Q: What does PBEsol give for CaMg₂Bi₂ (#164) (temperature: 300, grain: 20)?
A: The lattice thermal conductivity along c at 300 K by the Boltzmann equation in PBEsol is 4.14 W/(m K).
Experimentally, it has a thermal conductivity of 2.91 W/(m K) (polycrystal, 295 K, less the electrons' part, measured total less Wiedemann-Franz electronic part).